Simulation summary

According to CHGNet 0.3.0 (machine-learned potential), trigonal tellurium (+2% (0001) biaxial strain) (remark: doubtful: it relaxed to a cell whose proportions differ from the given one's by over 8%) has a volume of 38.7 Å³/atom. Experiment gives unstrained Te (P3121) a volume of 34.00 Å³/atom (diffraction).
According to DFT-PBE, the ruthenium vanadium niobium oxide RuV₂NbO₈ (space group C2/m) has a density of states within about 0.4 eV of the Fermi level of 0.466 states/eV per atom, a spin polarisation near the Fermi level of 56.75 % and a largest spin moment on one atom of 0.790 μB.
According to vdW-DF-C09, Zr2S3Te (space group P3m1) (on the lattice of Sn2S3Te) (remark: doubtful) has a density of states within about 0.2 eV of the Fermi level of 0.157 states/eV per atom.
According to MACE-MPA-0 (machine-learned potential), Sr2ZrPbO6 (space group Amm2) has a volume of 15.4 Å³/atom.
According to MACE-MPA-0 (machine-learned potential), MgCd2Zn2Te5 (space group C2/m) has a formation energy of -0.35 eV/atom.
At the WC level, the Li-La-In compound Li₂LaIn (space group Fm3̄m) shows a density of states within about 0.2 eV of the Fermi level of 0.303 states/eV per atom and a mean Fermi velocity of 3.582 10⁵ m/s.
At the GW (G0W0@PBE) level, GaAlAs2 (space group P-4m2) (-4.5% biaxial strain in the (001) plane, other dimensions held) shows a calculated band gap of 1.54 eV.
According to DFT-PBE, B2 TaRu has a volume of 15.9 Å³/atom. As measured, it has a volume of 16.19 Å³/atom (diffraction).